Computed values

With DFT-PBEsol, we obtain for RbNaMgTiO4 (I-4) a volume of 15.2 Å³ per atom.
As measured, AlPO4 (P3121) has a volume of 12.89 Å³/atom (diffraction). Calculations on AlPO4 (Cc) with r2SCAN+rVV10 yield a volume of 15.1 Å³ per atom.
Calculations on HfPb2 (P6222) with DFT-r2SCAN yield a volume of 24.7 Å³ per atom.
With r2SCAN+rVV10, we obtain for Sc2NbC2 (P3m1) a volume of 14.6 Å³ per atom.
Calculations on Pa3Ru6Ga5 (Immm) with DFT-r2SCAN yield a volume of 17.2 Å³ per atom.
With DFT-r2SCAN, we obtain for NaGaS2 (I4/mcm) a volume of 20.1 Å³ per atom.
Calculations on ThNI (thorium nitride iodide) (P4/nmm) with r2SCAN+D4 yield a volume of 26.5 Å³ per atom.
Calculations on LaGaAl (P-6m2) with DFT (LDA) yield a volume of 23.1 Å³ per atom.
Calculations on Hf2ZrN3I3 (Pmmn) with r2SCAN+rVV10 yield a volume of 24.0 Å³ per atom.
With DFT-r2SCAN, we obtain for TlPdTe (P213) a volume of 25.3 Å³ per atom.
With r2SCAN+rVV10, we obtain for Y2Ag (I4/mcm) a volume of 27.4 Å³ per atom.
Calculations on ThW2SiC (Cmcm) with DFT-r2SCAN yield a volume of 16.9 Å³ per atom.
With DFT-r2SCAN, we obtain for RhIn7 (P21/c) (nonmagnetic calculation) a volume of 23.8 Å³ per atom.
With DFT-r2SCAN, we obtain for MgAlSiN3 (Cc) a volume of 10.5 Å³ per atom.
With DFT-r2SCAN, we obtain for RaAcPt2 (R-3m) a volume of 32.1 Å³ per atom.
With DFT-r2SCAN, we obtain for Li2IrPd (R-3m) a volume of 13.4 Å³ per atom.